First-principles data

## BeZn3S4 (P-43m), P_S defect
the study of a defect (r2SCAN+rVV10, along one configuration coordinate) results
room-temperature width of the acceptor's emission band: 0.35 eV
defect's Huang-Rhys factor: 9.3

## Zr12Hf9N22 (P-3m1)
r2SCAN results
volume: 12 Å³ per atom

## Ir (iridium) (C2/m), spin-unpolarized
r2SCAN results
density: 20.69 g/cm³
cohesive energy: 6.89 eV/atom
states at Fermi level: 1.03 per eV per atom
measured: Ir (Fm-3m): cohesive energy 159.9 kcal/mol (heat of atomization); Ir (fcc, Fm-3m): density 22550 kg/m³

## ordered LiMg6In0.5Ga0.5S8 (P4/mmm)
r2SCAN results
shear modulus: 53 GPa
Young's modulus: 129 GPa

## Ni2ThY2 (C2/m)
r2SCAN results
energy of formation: -0.3 eV per atom

## Sc3Gd5O12 (R-3), site: Gd1
PBEsol ΔSCF, scaled to measurement results
estimated energy of Ce³⁺'s lowest 4f-5d absorption: 2.32 eV

## TaRuO4 (C2/m)
r2SCAN results
remark: the magnetic order is undecided
largest atomic moment: 0.60 μB
magnetisation: 0.00 T
size of the spin polarisation at Fermi level: 0.00 %
lead of parallel spins over the best other order: -2.3 meV per magnetic atom

## (0001)-oriented Mo2Al4O9 surface (P-3c1)
r2SCAN+U results
surface energy: 1.9 J/m²